We ran LAK on tetragonal CaNa2Br4 [I4/mmm] and found that its energy of formation is -1.98 eV per atom. When tetragonal MoRb2OCl5 [I4mm] is calculated with PBEsol (remark: doubtful), the mean electron mass is 1.68 electron masses. We ran HSE06 on CdZn5STe3Se2 [Pm] and found that its energy of formation is -0.70 eV per atom. When tetragonal Bi8Fe3Y4 [P-4m2] is calculated with PBE, the lattice constant a is 4.541 Å and the lattice constant c is 19.08 Å. We ran r2SCAN on α-Pd3Nb and found that its lattice constant a is 3.905 Å, its lattice constant c is 8.028 Å, its density is 11.18 g/cm³, its mean distance to the nearest neighbour is 2.761 Å, its shortest distance from Nb to its first shell of neighbours is 2.761 Å and its longest distance from Nb to its first shell of neighbours is 2.800 Å. As measured, Pd3Nb (I4/mmm) has a = 3.87, c = 7.96 Å (diffraction). When δ-tantalum nitride [Fm-3m] is calculated with r2SCAN, the lattice constant a is 4.396 Å, the density is 15.24 g/cm³ and the mean distance to the nearest neighbour is 2.198 Å. When TaN (Fm-3m) is measured, a = 4.385 Å (NaCl type, prepared at high pressure) and the density is 15.6 g/cm³ (δ, fcc). When Cr6SnSi [R-3] is calculated with PET-OMat-S (machine-learned potential), the volume is 12.7 Å³ per atom. We ran PET-MAD-S 1.6 (machine-learned potential) on tetragonal KCsH2Cl4 [I422] and found that its shear modulus (Hill average) is 5.03 GPa, its Young's modulus (Hill average) is 13.54 GPa, its elastic constant C11 is 20.34 GPa, its elastic constant C12 is 16.56 GPa, its elastic constant C13 is 10.36 GPa and its elastic constant C33 is 18.80 GPa. We ran PBEsol on tetragonal Au3SiTe4 [I-42m] and found that its density is 8.109 g/cm³, its mean distance to the nearest neighbour is 2.619 Å, its lattice constant a is 6.123 Å, its lattice constant c is 12.34 Å and its mean distance from the Au site to its 4 nearest neighbours is 2.685 Å. When monoclinic C2H8N6NiS2 [P21/c] (pressure: 1 GPa) is calculated with rVV10, the computed smallest direct gap is 1.418 eV. We ran PBEsol on orthorhombic NpLi3O4 [Fmmm] and found that its energy of formation is -2.45 eV per atom. We ran mBEEF on tetragonal AgLaC [P4/nmm] (fixed LaAgO cell) and found that its density of states within about 0.2 eV of the Fermi level is 0.506 states/eV per atom. We ran HSE06+D3 on dimorphite (tetraarsenic trisulfide) [Pnma] (pressure: 1.5 GPa) and found that its volume is 24.6 Å³ per atom. Measurements on As4S3 (Pnma) at ambient pressure find a volume of 26.08 Å³/atom (diffraction). When IrCoAl2 [P4/mmm] is calculated with rSCAN, the density of states within about 0.2 eV of the Fermi level is 0.211 states/eV per atom, the mean Fermi velocity is 6.390 10⁵ m/s, the spin polarisation near the Fermi level is 39.92 % and the largest spin moment on one atom is 0.619 μB. When tetragonal PtMn3 [P-4m2] is calculated with BEEF-vdW, the density of states within about 0.4 eV of the Fermi level is 1.037 states/eV per atom and the largest spin moment on one atom is 2.777 μB. As measured, PtMn3 (Pm-3m) has an ordered moment of 3 μB (for Mn, 77 K, neutron powder diffraction). We ran rVV10 on triclinic C16H10ZnN4O2 [P-1] (uniaxial [100] strain of +1.2%) and found that its energy relative to the unstrained cell is 0.029 meV/atom and its uniaxial stress, positive in tension is 0.034 GPa. When orthorhombic Co5FePt6 [Immm] is calculated with MACE-MPA-0 (machine-learned potential), the volume is 14.0 Å³ per atom. When monoclinic BiAg5O5 [C2/m] is calculated with PBEsol, the volume is 14.1 Å³ per atom. When rhombohedral CdUO4 [R-3m] is calculated with HSE06, the computed band gap is 3.53 eV. When trigonal silicon diselenide (SiSe2) [P-3m1] is calculated with PBEsol+D3(BJ), the hole mass (harmonic mean over directions) is 0.357 m_e. When hexagonal NaKRbP [P63mc] is calculated with sX-LDA, the computed band gap is 0.45 eV. We ran SCAN+rVV10 on As2O3 [R3m] (-3% uniaxial strain along [1-100]) and found that its computed band gap is 3.40 eV. Experimentally, unstrained As2O3 (monoclinic, P21/c) has a band gap of 4.0 eV. We ran vdW-DF2 on NaSrLaBr6 [P3] (remark: doubtful) and found that its hole mass (harmonic mean over directions) is 2.158 m_e. When cubic TlRhNbLi [F-43m] is calculated with MACE-MPA-0 (machine-learned potential), the longitudinal speed of sound in a polycrystal is 4.851 km/s, the transverse speed of sound in a polycrystal is 2.507 km/s and the elastic Debye temperature is 329.8 K.